Pb4SbAsBr2 in I-4m2 / DFT (PBEsol) / atomic volume: 31 A^3/atom
CoNiSi in P63/mmc / revTPSS / density of states N(E) averaged over approximately E_F ± 0.2 eV: 0.724 states/eV per atom
ordered Hf0.25Zr0.25Ti1.5Ge in Amm2 / HISS / calculated band gap: 0.0 eV
Mn4FePtCo4 in P4mm / DFT (PBEsol) / atomic volume: 12 A^3/atom
MgC2 (magnesium acetylide) in P42/mnm, (001) plane strained biaxially by +0.8% / DFT (PBEsol) / atomic volume: 13 A^3/atom
CS2 (carbon disulphide) in Cmce, P = 3 GPa / rVV10 / atomic volume: 21 A^3/atom
Ca3HfTiO7 in I4mm / WC (remark: doubtful: it includes the strain energy of another functional's geometry) / heat of formation: -3.2 eV/atom
Ta2IrCo3Ni2 in Cmmm / DFT (PBEsol) (remark: without LO-TO splitting) / highest Γ-point phonon frequency: 274 cm^-1
Fe4CoSn4 in I4/m / DFT (r2SCAN) / heat of formation: 0.2 eV/atom
ordered Sn0.5Ge0.5S2, freestanding sheet / DFT (r2SCAN) / mean nearest-neighbour distance: 2.453 angstrom / thickness excluding van der Waals radii: 2.877 angstrom / length of lattice vector a: 3.544 angstrom / lattice parameter b: 6.155 angstrom / ⟨d_NN⟩ (S site, 3-fold coordination): 2.494 angstrom
Cr2Hf2C3 in R3m, +1% biaxial strain in the (10-10) plane / DFT (r2SCAN) / length of lattice vector a: 3.160 angstrom / lattice constant c: 27.87 angstrom / density: 10.18 g/cm³ / mean nearest-neighbour distance: 2.090 angstrom / shortest C–neighbor distance in the first coordination shell: 1.897 angstrom / longest C bond length in the first coordination shell: 2.319 angstrom
rock-salt tin(II) sulfide in Fm-3m / MACE-MPA-0 (machine-learned potential) / atomic volume: 25 A^3/atom [measured: volume 24.39 Å³/atom (diffraction)]
Ba2Pd4Zn3Ga in P-4m2 / DFT (LDA) / density of states N(E) averaged over approximately E_F ± 0.2 eV: 0.501 states/eV per atom
potarite (PdHg) / MACE-MPA-0 (machine-learned potential) (remark: without LO-TO splitting) / highest Γ-point phonon frequency: 141 cm^-1
InAl4N2P3 in R3m / vdW-DF / calculated band gap: 0.0 eV
Ca4Ag4Bi3Sb in I4mm / DFT (r2SCAN) / density of states N(E) averaged over approximately E_F ± 0.4 eV: 0.074 states/eV per atom / arithmetic mean of the Voigt and Reuss shear moduli: 22.75 GPa / VRH Young's modulus: 58.86 GPa / elastic modulus C11: 70.09 GPa / elastic modulus C12: 33.22 GPa / elastic modulus C13: 36.50 GPa